Simulation summary

Crystal; Space group; Case; Functional; Remark; Result; measured
ZrCuAl; Imma, no. 74; on the lattice of TiCuAl; PBEsol; -; net magnetic moment 0.09 μB/atom; -
La2PdNiSn2; P-6m2, no. 187; -; AM05; -; formation energy -0.71 eV/atom; -
VCo3; I4/mmm; -; PBEsol+DMFT; -; "largest lasting moment of a d shell in the paramagnet 0.430 μB; largest instantaneous moment of a d shell 1.848 μB; mass enhancement of the quasiparticles 1.609"; -
Ti5Ni3; P4/mmm, no. 123; -; LDA; doubtful: it includes the strain energy of another functional's geometry; formation energy -0.31 eV/atom; -
HfGeO4; Cmmm, no. 65; -1.2% biaxial strain in the (100) plane; r2SCAN; -; "onset of strong absorption (10 per μm) 5.621 eV; reflectance at 589 nm 12.45 %; refractive index at 589 nm 2.090; extinction coefficient at 589 nm 0.000; refractive index at 193 nm 2.749; extinction coefficient at 193 nm 0.663"; -
InGaAsSb; P4/mmm, no. 123; at 1 GPa; r²SCAN+rVV10; -; volume 23.0 Å³/atom; -
V2SnS4Se2; P3m1, no. 156; -; rev-vdW-DF2; -; formation energy -0.61 eV/atom; -
KCdFBrCl; P1; -; PBEsol; -; formation energy -1.77 eV/atom; -
CrMn3; Pm-3m, no. 221; -; MACE-MPA-0 (machine-learned potential); without LO-TO splitting; highest zone-center phonon frequency 138 cm-1; -
YPd5Al2; I4/mmm; -; r2SCAN; -; "lattice constant a 4.113 Å; lattice constant c 14.88 Å; density 8.906 g/cm³; mean distance to the nearest neighbour 2.644 Å; shortest distance from Al to its first shell of neighbours 2.555 Å; longest distance from Al to its first shell of neighbours 2.910 Å"; a = 4.121, c = 14.822 Å (tetragonal ZrNi2Al5-type, powder, X-ray diffraction)
ordered Sr0.5Ca0.5S2; C2/m, no. 12; -; MACE-MPA-0 (machine-learned potential); -; volume 25.5 Å³/atom; -
CsPbI2Br; Pmmm, no. 47; -; r2SCAN; -; formation energy -1.39 eV/atom; -
Ni6Zn2N; P4/mmm, no. 123; -; rSCAN; -; density of states within about 0.2 eV of the Fermi level 0.696 states/eV per atom; -
Fe4Co3Ni; I4/mmm; -; MACE-MPA-0 (machine-learned potential); -; lowest optical phonon at the zone centre (negative if imaginary) 147.7 cm⁻¹; -
SrRh2SiGe; Cm, no. 8; -; r2SCAN; -; shortest distance from Rh to another atom 2.353 Å; -
VSn4; I-42m, no. 121; -; PET-OMat-S (machine-learned potential); -; volume 24.9 Å³/atom; -
SnS3; P4/nmm, no. 129; -; PBEsol; -; volume 20.4 Å³/atom; -
Zr2NbSnS8; P2/m, no. 10; -; HSE06+D3(BJ); -; volume 20.6 Å³/atom; -
InCrO2; C2/m, no. 12; -0.75% biaxial strain in the (010) plane; r2SCAN; -; "density of states within about 0.4 eV of the Fermi level 0.046 states/eV per atom; largest spin moment on one atom 2.825 μB; energy relative to the unstrained cell 1.856 meV/atom; mean in-plane stress, positive in tension -2.877 GPa"; -
Hf3Zr2TiPd6; Cmm2, no. 35; -; r2SCAN; -; "density 10.83 g/cm³; mean distance to the nearest neighbour 2.712 Å; lattice constant a 4.796 Å; lattice constant b 14.40 Å; lattice constant c 6.235 Å; mean distance from the Pd site to its 14 nearest neighbours 3.028 Å"; -
PbSrPBr; R3m; on the lattice of BaSrPBr; DSH; -; calculated smallest direct gap 2.100 eV; -
CoPd; Pmma; -3% biaxial strain in the (001) plane; PBEsol+SOC; -; net magnetic moment 1.11 μB/atom; unstrained CoPd (alloy, Fm-3m): saturation moment per atom = 1.165 μB (magnetic induction)
Ni6Al5Pb; Cmmm; -; PBEsol; -; volume 12.6 Å³/atom; -
Pb4Zn2S3Se3; C2/m; -; SOGGA; doubtful: it includes the strain energy of another functional's geometry; formation energy -0.44 eV/atom; -
MgAl2SiO6; R3, no. 146; -; HSE06; -; volume 8.6 Å³/atom; -
Hf3SSe2Te3; P3m1; -; TPSS; -; density of states within about 0.2 eV of the Fermi level 0.204 states/eV per atom; -
Ti2Mo2AgCu3; P4mm, no. 99; -; RPA@r²SCAN; -; formation energy 0.14 eV/atom; -
LiVPtZn; F-43m, no. 216; on the lattice of LiNbPtZn; PET-OMat-S (machine-learned potential); -; "shear modulus (Hill average) 40.91 GPa; Young's modulus (Hill average) 104.8 GPa; elastic constant C11 110.9 GPa; elastic constant C12 64.20 GPa; elastic constant C44 59.55 GPa; Poisson's ratio (Hill average) 0.281"; -
C15H10O2; P-1, no. 2; at 0.5 GPa; HSE06+D3(BJ); doubtful: the cell isn't fully relaxed; lowest optical phonon at the zone centre (negative if imaginary) 38.52 cm⁻¹; -
Pt3Ni2CuAl6; Cmmm; -2.25% biaxial strain in the (001) plane; LDA (VWN); -; density of states within about 0.4 eV of the Fermi level 0.366 states/eV per atom; -
ErMoN2; R-3m, no. 166; -; MACE-MPA-0 (machine-learned potential); not the ground state; lowest optical phonon at the zone centre (negative if imaginary) 112.9 cm⁻¹; -
Nb5Mo4Co; P4/mmm; -; BEEF-vdW; -; "reflectance at 589 nm 60.81 %; refractive index at 589 nm 3.172; extinction coefficient at 589 nm 3.869; refractive index at 193 nm 0.774; extinction coefficient at 193 nm 2.926"; -